First-principles data

Q: What does HSE give for a sheet of 2H-WTe2 (space group P63/mmc) (3 layers)?
A: The computed lowest direct bandgap is 1.393 eV.

Task: estimate the GGA-PBE result for the (110) surface of B2 AlNi (space group Pm-3m) (22.5 Å film).
Answer: electron work function 4.77 eV
Measurements on the (110) surface of AlNi (Pm-3m) find a work function of 4.81 eV (CsCl structure (B2), (110) face, photoemission low-energy cutoff).

Task: estimate the DFT-LDA result for Sb_S (next to 1 Be and 3 Zn) in rhombohedral Mg2BeZn2S5 (magnesium beryllium zinc sulfide) (space group R3m) (1 out of 20) (remark: doubtful: the moment doesn't fit the electron count, so bands are partly filled on this k-mesh).
Answer: computed largest gap near EF 1.368 eV and computed energy of the lowest unoccupied state relative to the highest occupied state 0.000 eV

Q: What does GGA-PBEsol give for trigonal MgSiAs2 (magnesium silicon arsenide) (space group P3m1)?
A: The V/N is 23.9 Å³ per atom.

Task: estimate the GGA-PBEsol result for a neutral F interstitial in PbSi3O8 (space group C2) (24-atom cell).
Answer: total spin moment per cell 1 Bohr magnetons and maximum local spin moment 0.356 Bohr magnetons

Q: What does GGA-PBE give for orthorhombic TaW3C4 (tantalum tungsten carbide) (space group Pmm2)?
A: The density of states N(E) averaged over approximately EF ± 0.4 eV is 0.338 states/eV per atom.

Q: What does PBE+D3(BJ) give for orthorhombic Bi1 Nb1 Se1 Te3 (space group Pmn21)?
A: The density is 7.315 g/cm3, the mean nearest-neighbor separation is 2.753 angstrom, the unit-cell parameter a is 3.728 angstrom, the length of lattice vector b is 7.419 angstrom, the c-axis length is 12.54 angstrom and the mean Te NN distance is 2.801 angstrom.

Task: estimate the PET-OMAD-S (machine-learned potential) result for orthorhombic ScTaB2 (scandium tantalum boride) (space group Pmn21).
Answer: V/N 11.8 Å³ per atom